cinnabar-type HgSe, (0001) biaxial strain, ε = +0.5%
functional: r2SCAN+D3(BJ)
computed direct band gap: 0.873 eV
experiment: unstrained HgSe (F-43m): band gap 0.0 eV (zero-gap material)

MgS in P63mc
functional: TPSS
E_f: -1.50 eV atom⁻¹
experiment: MgS (Fm-3m): formation enthalpy -346 kJ/mol, or -1.793 eV/atom (298.15 K)

orthorhombic NaOH, (001) plane strained biaxially by +4.5%, remaining dimensions unchanged
functional: DFT (PBEsol)
computed E_gap: 2.66 eV

Mg2Zn3O5 in Cm, +1.5% uniaxial strain along [100]
functional: DFT-LDA
CBM effective mass: 0.25 m₀

tetragonal PbO
functional: rev-vdW-DF2
cell volume per atom: 20.5 Å^3/atom
experiment: volume 19.65 Å³/atom (30 K, diffraction)

L12 Fe₃Au
functional: DFT (PBEsol)
crystallographic density D_x: 11.86 g cm⁻³
mean nearest-neighbor separation: 2.623 Å
lattice parameter a: 3.709 Å
Fe-site bond length averaged over the 12 nearest neighbours: 2.623 Å

LiAlO₂ in R3m
functional: DFT (PBEsol)
cell volume per atom: 8.8 Å^3/atom
experiment: LiAlO2 (P41212): volume 10.43 Å³/atom (345 K, diffraction)

K₆ZnS₄ in P6₃mc, +0.75% [112̄0] uniaxial strain
functional: DFT (PBE)
remark: doubtful
m_h* (harmonic average over directions): 1.359 m₀

WMoSe2Te2 in P3m1
functional: PBE0
computed direct band gap: 2.412 eV

wurtzite GaAs in P63mc
functional: DFT (PBE)
cell volume per atom: 23.8 Å^3/atom
experiment: GaAs (F-43m): volume 22.59 Å³/atom (diffraction)

BaSrRu₂O₆ in Imm2
functional: TPSS
DOS within ~0.2 eV of E_F: 0.297 states/eV per atom
spin polarization ratio near the Fermi energy: -70.61 %
largest atomic spin magnetic moment: 1.364 Bohr magnetons

InAl₂P₂As in P3m1, +3.38% shear deformation between [11̄00] and [112̄0]
functional: GFN1-xTB (tight binding)
energy relative to the unstrained structure: 2.343 meV/atom
shear stress component: 0.993 GPa